{"compound": "LuO₈Si₂Ta", "space_group": "I-4", "method": "r2SCAN", "volume [Å³ per atom]": 9.8}
{"compound": "GaS₄Zr₂", "space_group": "P2/m", "method": "PBEsol", "volume [Å³ per atom]": 22.8}
{"compound": "Ni₂W₃", "space_group": "C2/m", "method": "HSE06", "volume [Å³ per atom]": 13.6}
{"compound": "Bi₂CaO₆Ti", "space_group": "R3", "method": "rev-vdW-DF2+U", "volume [Å³ per atom]": 14.1}
{"compound": "SnBr2I2", "space_group": "C2/c", "system": "at 4.5 GPa", "method": "LDA", "volume [Å³ per atom]": 30.1}
{"compound": "S₃SeSnV", "space_group": "P3m1", "method": "SCAN+rVV10", "volume [Å³ per atom]": 21.4}
{"compound": "BiClS", "space_group": "P3m1", "method": "LDA", "volume [Å³ per atom]": 26.3, "measured": "BiClS (Pnma): volume 25.79 Å³/atom (diffraction)"}
{"compound": "LaNPtSi", "space_group": "P4/nmm", "method": "PET-OMat-S (machine-learned potential)", "volume [Å³ per atom]": 16.9}
{"compound": "KO₃Ta", "space_group": "Pm-3m", "system": "ε_[111] = +2%, uniaxial", "method": "PET-OMAD-S (machine-learned potential)", "volume [Å³ per atom]": 12.8, "measured": "unstrained KO3Ta (Pm-3m): volume 12.69 Å³/atom (298 K, diffraction)"}
{"compound": "ScTi2PtN", "space_group": "I4/mcm", "method": "PBEsol", "volume [Å³ per atom]": 14.1}
{"compound": "Al₃As₂InP₂", "space_group": "Cmm2", "method": "PBEsol", "volume [Å³ per atom]": 22.8}
{"compound": "Ir₃Re", "space_group": "P6₃/mmc", "method": "PBEsol", "volume [Å³ per atom]": 14.1}
{"compound": "F₃P", "space_group": "Ama2", "system": "under an applied pressure of 0.5 GPa", "method": "r2SCAN+D3(BJ)-ATM", "volume [Å³ per atom]": 16.3}
{"compound": "PbPd₅", "space_group": "R32", "method": "HSE06", "volume [Å³ per atom]": 16.1}
{"compound": "Ta2CrRuN2", "space_group": "P4mm", "method": "LDA", "volume [Å³ per atom]": 11.1}
{"compound": "GeSi₄Sn", "space_group": "Cm", "method": "r2SCAN", "volume [Å³ per atom]": 22.6}